First-principles data

MACE-MPA-0 (machine-learned potential) run on Sc2SiO5 in Cmc21 (remark: without LO-TO splitting) finished: highest-frequency Γ mode without LO–TO splitting = 994 cm-1
optB88-vdW run on CdPbS2 in P4/mmm (remark: without LO-TO splitting) finished: highest-frequency Γ mode without LO–TO splitting = 169 cm-1
DFT-LDA run on RbNaS in F-43m (remark: without LO-TO splitting) finished: highest-frequency Γ mode without LO–TO splitting = 190 cm-1
DFT (r2SCAN) run on BaFeRhP2 in I-4m2, -0.5% [001] uniaxial strain (remark: without LO-TO splitting) finished: highest-frequency Γ mode without LO–TO splitting = 401 cm-1
DFT (r2SCAN) run on V6Nb in R-3 (remark: without LO-TO splitting) finished: highest-frequency Γ mode without LO–TO splitting = 256 cm-1
hybrid DFT (HSE06) run on Ag4Au2TaNbS8 in P-4m2 (remark: without LO-TO splitting) finished: highest-frequency Γ mode without LO–TO splitting = 407 cm-1
PET-OMat-S (machine-learned potential) run on ordered GeS0.25Se0.25Te0.5 in R3m, biaxial ε_∥ = -1.5%, (0001) plane (remark: without LO-TO splitting) finished: highest-frequency Γ mode without LO–TO splitting = 239 cm-1
MACE-MPA-0 (machine-learned potential) run on ordered TiPtNiIn0.5Al0.5 in P-4m2 (remark: without LO-TO splitting) finished: highest-frequency Γ mode without LO–TO splitting = 316 cm-1
DFT (r2SCAN) run on Pb4SnS3Se2 in Imm2, biaxial ε_∥ = -1%, (100) plane (remark: without LO-TO splitting) finished: highest-frequency Γ mode without LO–TO splitting = 222 cm-1
DFT (PBEsol) run on CdPb3Te4 in Pmm2, in the CdHg3Te4 lattice (remark: without LO-TO splitting) finished: highest-frequency Γ mode without LO–TO splitting = 174 cm-1
GFN1-xTB (tight binding) run on CoSi in Pnma (remark: doubtful: it relaxed to a cell whose proportions differ from the given one's by over 8%; without LO-TO splitting) finished: highest-frequency Γ mode without LO–TO splitting = 409 cm-1 [observed: CoSi (B20 cubic, P213): highest zone-centre phonon 423.4 cm⁻¹ (single crystal, 40 K, inelastic neutron scattering)]
DFT (PBEsol) run on Y2Si2O7 in Fd-3m (remark: without LO-TO splitting) finished: highest-frequency Γ mode without LO–TO splitting = 757 cm-1
DFT (r2SCAN) run on ordered LaIn0.75Ga0.25 in R-3m (remark: without LO-TO splitting) finished: highest-frequency Γ mode without LO–TO splitting = 131 cm-1
DFT (r2SCAN) run on Mn4Pd3Cu in P4/mmm (remark: not the ground state; without LO-TO splitting) finished: highest-frequency Γ mode without LO–TO splitting = 229 cm-1
hybrid DFT (HSE06) run on YIn2AlN4 in Pm (remark: without LO-TO splitting) finished: highest-frequency Γ mode without LO–TO splitting = 696 cm-1
hybrid DFT (HSE06) run on Sc4Al3 in P6/mmm (remark: without LO-TO splitting) finished: highest-frequency Γ mode without LO–TO splitting = 381 cm-1